orthorhombic Ti-Co-Al compound Ti2Co2Al (space group Immm) | PBEsol | formation energy: -0.46 eV per atom
cubic CO (space group Fm-3m) | LDA | bulk modulus: 205 GPa [experiment: CO (P63/mmc): bulk modulus = 1.338 GPa (single crystal, 67.6 K, adiabatic)]
hexagonal Y3MnAl3SiGe (space group P-6), spins alternating (10-11) planes | PBEsol | net magnetic moment: 0.00 μB per atom
tetragonal Ta-Ni compound TaNi7 (space group I4/mmm) | EAM (force field) (remark: without LO-TO splitting) | highest zone-center phonon frequency: 307 cm⁻¹
tetragonal TiNi5As (titanium nickel arsenide) (space group P4/mmm) | LDA | density of states within about 0.2 eV of the Fermi level: 0.467 states/eV per atom
CuTa2Sb3 (space group P-4m2) | r²SCAN+SOC | volume: 19.7 Å³ per atom
monoclinic BaTiS4 (barium titanium sulfide) (space group C2/c) | MACE-MPA-0 (machine-learned potential) | formation energy: -1.30 eV per atom
orthorhombic CsAuHgO2 (cesium gold mercury oxide) (space group Cmme) | r²SCAN | mean electron effective mass: 1.28 electron masses
monoclinic Bi2In2Sb2Se9 (space group C2/m) | HSE06+D3(BJ) | calculated smallest direct gap: 0.865 eV
tetragonal Mn-Pd compound MnPd (space group P4/mmm) | PBEsol | net magnetic moment: 0.00 μB per atom
triclinic SnPbCd2Br4I4 (space group P-1), +1.5% biaxial strain in the (100) plane | r²SCAN+rVV10 | lattice constant a: 7.869 Å | lattice constant b: 8.087 Å | lattice constant c: 8.661 Å | density: 5.273 g/cm³ | mean distance to the nearest neighbour: 2.916 Å | shortest distance from Sn to its first shell of neighbours: 2.999 Å
B8 MgTe, -1% uniaxial strain along [1-100] | PBEsol | hole mass (harmonic mean over directions): 0.337 m_e | energy relative to the unstrained cell: 0.509 meV/atom | uniaxial stress, positive in tension: -0.623 GPa
orthorhombic Pd-Cu compound Pd5Cu (space group Cmmm), +0.75% biaxial strain in the (001) plane | PET-OMAD-S (machine-learned potential) | energy relative to the unstrained cell: 0.542 meV/atom | mean in-plane stress, positive in tension: 0.817 GPa
orthorhombic HCl (space group Pnma), at 1.5 GPa | HSE06+BSE | binding energy of the lowest direct exciton: 1.296 eV | energy of the lowest bright exciton: 6.644 eV | refractive index at 589 nm with excitons: 1.803
TaMoCo3Cu (space group R3m) | EAM (force field) | volume: 13.1 Å³ per atom
orthorhombic ordered Al0.6In0.4N (space group Immm) | LDA (remark: doubtful) | mean electron effective mass: 0.32 electron masses